Computed values

When cesium copper cadmium telluride (CsCuCdTe2) (Cmme) is calculated with r²SCAN, the formation enthalpy is -0.65 eV atom⁻¹.
We ran r²SCAN+rVV10 on niobium tetrafluoride (NbF4) (I4/mmm) (-2% [100] uniaxial strain) and found that its volume per atom is 12.7 Å³ per atom.
When Zr5C2N3 (P-6m2) is calculated with OFR2, the volume per atom is 12.7 Å³ per atom.
When gallium nitride (GaN) (+2.4% [11-20] uniaxial strain) is calculated with GFN1-xTB (tight binding), the energy difference ΔE with respect to the unstrained lattice is 3.329 meV/atom and the tension-positive uniaxial stress is 3.414 GPa.
When AcAgOSe (P4/nmm) is calculated with GGA-PBEsol, the hole effective mass (harmonic mean over directions) is 0.354 m0, the modulus of rigidity (Hill average) is 36.14 GPa, the Hill-averaged Young's modulus is 93.11 GPa, the elastic constant C11 is 145.9 GPa and the elastic constant C12 is 49.47 GPa.
We ran GGA-PBEsol on calcium aluminum arsenide (CaAlAs) (I4/mmm) (remark: without LO-TO splitting) and found that its maximum zone-center phonon frequency (no LO-TO splitting) is 268 cm⁻¹.
We ran rVV10 on Hf2ZrS3Te3 (P3m1) and found that its length of lattice vector a is 3.822 Å, its unit-cell edge length c is 19.12 Å, its mass density is 6.367 g/cm^3 and its mean nearest-neighbor separation is 2.730 Å.
We ran r²SCAN on calcium tungsten nitride (Ca3W2N6) (I4/mmm) ((001) plane strained biaxially by -2.4%) and found that its density of states within about 0.4 eV of the Fermi energy is 0.085 states/eV per atom, its energy difference ΔE with respect to the unstrained lattice is 18.18 meV/atom and its average in-plane normal stress (+ tensile, − compressive) is -9.062 GPa.
We ran GGA-PBEsol on scandium magnesium sulfide (Sc2MgS4) (R3m) and found that its volume per atom is 22.2 Å³ per atom. In experiments on Sc2MgS4 (Fd-3m), the volume is 21.43 Å³/atom (diffraction).
We ran HSE on Sr2LiO2Br (R-3m) and found that its calculated direct gap Eg,dir is 4.691 eV.
We ran MACE-MPA-0 (machine-learned potential) on the Y-Ru-Ni-Zn compound Y2RuNiZn (Imm2) ((001) plane strained biaxially by -2%) and found that its energy difference ΔE with respect to the unstrained lattice is 6.653 meV/atom and its average in-plane normal stress (+ tensile, − compressive) is -2.779 GPa.
We ran HSE on Cu2OSe (I-42d) and found that its formation enthalpy is -0.10 eV atom⁻¹.